Computed values

Calculations on a (112̄0)-oriented surface of rhombohedral Ba₂AgSi (space group R3m, no. 160) (t_film = 9.1 Å) with LDA (VWN) (remark: doubtful: it includes the strain energy of another functional's geometry) yield a surface energy γ of 0.6 J/m².
With HSE06, we obtain for a neutral In vacancy in ScInZnSe3 (space group Cmcm) (36-atom cell, from the pure elements) (remark: doubtful: it includes the strain energy of another functional's geometry) an E_form of 1.0 eV.
Calculations on a (001)-oriented surface of tetragonal TaRh₂ (space group I4₁/amd, no. 141) (t_film = 12.0 Å) with r2SCAN+SOC yield a density of states within about 0.2 eV of the Fermi energy of 0.527 states/eV per atom.
Calculations on a (100)-oriented surface of orthorhombic Rb₂PdSSe (space group Cmc2₁, no. 36) (t_film = 3.7 Å) with MS-PBEl yield an IP of 2.7 eV.
With LDA, we obtain for a neutral N interstitial in La8SiGe5 (space group I-4) (28-atom cell) (remark: doubtful: the average over energy may be far from the value at the Fermi level itself, and can even change the other way) a density of states within about 0.4 eV of the Fermi energy of 0.625 states/eV per atom.
Calculations on monoclinic Y₂Co₂Sn (space group P2/m, no. 10) with PBEsol yield a density of states within about 0.4 eV of the Fermi energy of 0.888 states/eV per atom, a near-EF spin polarization of -20.45 % and a largest on-site spin moment of 0.797 μ_B.
With PET-MAD-S 1.6 (machine-learned potential), we obtain for zinc at the gallium position (Zn_Ga) (12-fold site) in tetragonal LaRhGa₅ (space group P4/mmm, no. 123) (on 1 of 20 sublattice sites) a ΔE_sub of 0.4 eV.
Calculations on zinc blende AlP (space group F4̄3m, no. 216) with r2SCAN yield an a-axis lattice constant of 5.479 Å, a crystal density of 2.341 g/cm^3, an average distance from each atom to its closest neighbor of 2.372 Å and a mean bond length at the P site for 4-fold coordination of 2.372 Å. In experiments on it, a = 5.467 Å and the density is 2.42 g/cm³ (zincblende, 298 K).
With PBEsol, we obtain for a (112̄0)-oriented surface of hexagonal CuTiGe (space group P6₃mc, no. 186) (t_film = 4.1 Å) a calculated bandgap energy of 0.0 eV.
Calculations on monoclinic Ba₄Cu₂Au (space group C2/m, no. 12) with PBEsol yield a volume of 36 Å3/atom.
Calculations on a (110)-oriented surface of tetragonal CoPtNi₂Al₂ (space group P4mm, no. 99) (t_film = 4.0 Å) with PET-OMat-S (machine-learned potential) yield a surface energy γ of 1.7 J/m².
With TM, we obtain for Hf substituting for Ti in Ti2WAl (space group Fm-3m) (1 in 16) a density of states within about 0.4 eV of the Fermi energy of 0.663 states/eV per atom.
Calculations on orthorhombic TiMo₂Si₆ (space group C222, no. 21) with HSE06 yield an E_form of -0.5 eV/atom.
With rev-vdW-DF2, we obtain for a (100)-oriented surface of tetragonal MoPd₃ (space group I4/mmm, no. 139) (t_film = 7.7 Å) (remark: doubtful: it includes the strain energy of another functional's geometry) a surface energy γ of 2.4 J/m².
Calculations on hexagonal Nb₄AlC₂P (space group P6̄m2, no. 187) with r2SCAN yield an a-axis lattice constant of 3.214 Å and a unit-cell parameter c of 12.68 Å.
Calculations on In2Al2BP5 (space group Cm) with HSE06 yield a volume of 20 Å3/atom.
With PBEsol, we obtain for the (100) surface of UBiTe (space group P4/nmm) (6.5 Å film) a work function φ of 4.0 eV.
With rVV10, we obtain for a neutral oxygen self-interstitial (Oᵢ) in portlandite (CaH₂O₂) (45-atom supercell, referenced to the pure elements) an E_form of 0.9 eV.
With PET-MAD-S 1.6 (machine-learned potential), we obtain for SrAg2GeS4 (space group I222) (remark: without LO-TO splitting) a highest optical phonon frequency at Γ of 372 cm-1.
With HSE06, we obtain for a (100)-oriented slab of MgLa₂P₂ (around 12 Å in thickness, indices relative to the ordered structure's axes, outermost La exchanged for Sm) a work function φ of 2.9 eV.
With LDA, we obtain for rhombohedral CaNiO₃ (space group R3̄c, no. 167) a density of states within about 0.2 eV of the Fermi energy of 0.635 states/eV per atom.
Calculations on V4Co5Pd (space group Cm) with PET-OMat-S (machine-learned potential) yield a B0 of 196 GPa.
With HSE06, we obtain for Si substituting for Al (site 1 of 3) in CuAl5 (space group P4/mmm) (1 in 20) a density of states within about 0.4 eV of the Fermi energy of 0.305 states/eV per atom.
With r2SCAN, we obtain for a (100)-oriented surface of tetragonal Fe₄Ni₅ (space group I4/mmm, no. 139) (t_film = 15.0 Å) a work function φ of 4.2 eV.
Calculations on selenium at the oxygen position (Se_O) (site 1 of 3) in tetragonal Sr₂SnO₄ (space group P4₂/ncm, no. 138) (on 1 of 16 sublattice sites) with evGW0@r2SCAN yield a calculated max. energy gap near EF of 3.657 eV and a calculated energy gap between occupied and unoccupied states of 3.657 eV. When undoped Sr2SnO4 (Cmce) is measured, the optical gap is 4.6 eV (roughly, at an unstated temperature, by optical absorption).
With r2SCAN, we obtain for a (110)-oriented surface of tetragonal Mg₃La₄Y (space group P4/mmm, no. 123) (t_film = 8.2 Å) a work function φ of 3.1 eV.
With r2SCAN, we obtain for Sc3RuAl3Sn2 (space group P-62m) a density of states within about 0.2 eV of the Fermi energy of 0.273 states/eV per atom.
Calculations on the (010) surface of Al2AsSb (space group R-3m) (5.7 Å film) with optB88-vdW yield a density of states within about 0.2 eV of the Fermi energy of 0.707 states/eV per atom.
With r2SCAN+rVV10, we obtain for cadmium at the gold position (Cd_Au) in tetragonal MnPd₉Au₂ (space group P4/mmm, no. 123) (on 1 of 8 sublattice sites) a density of states within about 0.4 eV of the Fermi energy of 0.883 states/eV per atom, a near-EF spin polarization of -13.92 %, a net magnetic moment of the simulation cell (spin only) of 24.83 μ_B and a largest on-site spin moment of 4.268 μ_B.
With PBEsol, we obtain for cadmium at the aluminum position (Cd_Al) (next to 1 C and 3 N) in rhombohedral Al₆C₃N₂ (space group R3̄m, no. 166) (on 1 of 18 sublattice sites) a ΔE_sub of 3.0 eV.
With LDA, we obtain for the (110) surface of TaAu5 (space group P4/mmm) (4.1 Å film) a calculated bandgap energy of 0.0 eV.
Calculations on SrLa3Ag2Zn2 (space group Cm) with PBEsol yield a crystal density of 6.586 g/cm^3, an average distance from each atom to its closest neighbor of 3.002 Å, an a-axis lattice constant of 7.728 Å, a cell parameter along the b axis of 9.468 Å, a unit-cell parameter c of 6.306 Å and a conventional-cell β of 111.6 deg.